Task: estimate the r²SCAN result for the (11-20) surface of Al4As4CdS (R3m, no. 160).
Answer: ionization potential 5.7 eV

Task: estimate the r²SCAN result for BaO5PdY2 (P4/mbm, no. 127).
Answer: energy of formation -3.0 eV per atom

Q: What does HSE give for AgCl5Fe (C2/c, no. 15)?
A: The calculated least direct gap is 1.02 eV and the calculated band gap with spin-orbit coupling is 1.00 eV.

Q: What does r²SCAN give for the (11-20) surface of Al9BaFe2 (P6/mmm, no. 191)?
A: The surface energy is 1.3 J/m².

Task: estimate the r²SCAN result for C3N6Sc2 (R-3c, no. 167).
Answer: energy of formation -0.9 eV per atom

Q: What does HSE06+D3 give for As2Se3 (Pnma, no. 62)?
A: The net moment is 0.0 μB per atom.

Q: What does r²SCAN give for Ge2Pd13 (P-1, no. 2)?
A: The ratio of the second-greatest to the greatest of the three principal plasma energies is 0.95, the share of sunlight that a flat surface absorbs is 33 %, the transmittance of daylight through a film 10 nm thick is 26 %, the plasmonic quality −ε1/ε2 at 532 nm is 0.49, the reflectance at 532 nm is 60 % and the contrast of the reflectance between polarisations at 532 nm is 4 points.

Q: What does r²SCAN give for the (10-1) surface of HfOZr4 (C2/c, no. 15)?
A: The surface energy is 2.1 J/m².

Q: What does r²SCAN+rVV10 give for GaO8V3 (Cm, no. 8) (remark: the magnetic order is undecided)?
A: The net moment is 0.2 μB per atom.

Q: What does r²SCAN+rVV10 give for HfMo2O8 (P-3m1)?
A: The volume is 15 Å³ per atom.

Task: estimate the HSE06, on the structure from r²SCAN result for benitoite-type BaO9Si4.
Answer: electronic permittivity in HSE06 2.70

Q: What does r²SCAN give for O6VY3 (Ibca, no. 73)?
A: The strength of the strongest infrared line is 1210 km/mol per formula unit, the strength per volume of all the infrared lines is 64.37 km/mol per Å³, the share of the strongest infrared line in the strength of all is 14 % and the highest vibration at Γ, without the longitudinal shift is 608 cm⁻¹.

Task: estimate the r²SCAN result for C2RhU2 (I4/mmm, no. 139).
Answer: shear modulus 55 GPa and Young's modulus 149 GPa

Q: What does r²SCAN give for Cr5Se8Zn (F-43m, no. 216)?
A: The energy of formation is -0.8 eV per atom.

Q: What does Boltzmann equation in the hybrid HSE06 give for Ruddlesden–Popper LaLiO4Ti?
A: The share of the lattice thermal conductivity that is tunnelling between modes in HSE06 at 300 K is 12.31 %, the ratio of the best direction's lattice thermal conductivity to the worst's at 300 K by the Boltzmann equation in HSE06 is 1.64, the lattice thermal conductivity in its worst direction at 300 K by the Boltzmann equation in HSE06 is 4.21 W/(m K), the mean width of the phonons, as a share of their frequency, in HSE06 at 300 K is 2.8 % and the mean lattice thermal conductivity at 300 K by the Boltzmann equation in HSE06 is 6.02 W/(m K).

Task: estimate the r²SCAN+rVV10 result for Ni4Sn2Sr (I4/mcm, no. 140).
Answer: bulk modulus 116 GPa

As measured, Be2Hf (P6/mmm) has a density of 8.322 g/cm³ (X-ray density).
Task: estimate the r²SCAN result for Be2Hf (P6/mmm, no. 191).
Answer: density 8.33 g/cm³, energy above competing phases 3 meV/atom, cohesive energy 4.85 eV/atom and states at Fermi level 0.49 per eV per atom

Q: What does r²SCAN give for the (21-30) surface of InN3Y4 (P6_3/mmc, no. 194)?
A: The surface energy is 1.5 J/m².

Experimentally, BC4CuN4 (P-43m) has a density of 1.94 g/cm³ (experimental density, not X-ray).
Task: estimate the r²SCAN+rVV10 result for BC4CuN4 (P-43m, no. 215).
Answer: density 1.91 g/cm³, energy above competing phases 516 meV/atom and cohesive energy 5.82 eV/atom

Q: What does HSE give for AsIn3Te3 (Cm, no. 8)?
A: The calculated band gap is 0.4 eV.

Q: What does r²SCAN give for the (100) surface of Be3Te4Zn (P-43m, no. 215)?
A: The surface energy is 0.6 J/m².

Measurements on N4WZn3 (Pmn21) find a band gap of 4.0 eV (powder, diffuse reflectance).
Q: What does HSE give for cation-ordered wurtzite N4WZn3?
A: The calculated least direct gap is 4.04 eV, the calculated band gap with spin-orbit coupling is 3.83 eV, the density is 7.36 g/cm³ and the energy above competing phases is -126 meV/atom.

Q: What does perturbation theory (r²SCAN) give for monticellite (CaMgO4Si) (Pnma, no. 62)?
A: The electronic permittivity, as AMSET was given it is 2.8.

Task: estimate the HSE result for O3PtSr (Cmcm, no. 63) (temperature: 300).
Answer: lattice thermal conductivity along c at 300 K by the Boltzmann equation in HSE06 23.20 W/(m K) and rise in the lattice thermal conductivity in HSE06 at 300 K with one isotope of each element 1.26 %

Task: estimate the r²SCAN+rVV10 result for HfN4Zr2 (Pnma, no. 62).
Answer: shear modulus 104 GPa and Young's modulus 270 GPa

Q: What does r²SCAN+U give for Fe2Li6O7 (P-1, no. 2)?
A: The bulk modulus is 89 GPa.

Q: What does r²SCAN give for the (001) surface of Hf4N4W (I4/m, no. 87)?
A: The work function is 2.9 eV.

Q: What does r²SCAN give for the (001) surface of Al2LaPd2 (P4/nmm, no. 129)?
A: The surface energy is 1.3 J/m².

Task: estimate the r²SCAN result for YMg2Cr3S8 (R-3m).
Answer: shear modulus 31 GPa and Young's modulus 83 GPa

Task: estimate the r²SCAN result for OsSbSe (P2_1/c, no. 14).
Answer: bulk modulus 146 GPa

Task: estimate the MPB, on r²SCAN with the gap of HSE06 result for BeTe4Zn3 (I-42m, no. 121).
Answer: shortest wavelength at which a waveguide's dispersion is anomalous 715 nm

Q: What does r²SCAN give for the (10-14) surface of B2O6ScSm (R-3, no. 148)?
A: The surface energy is 0.9 J/m².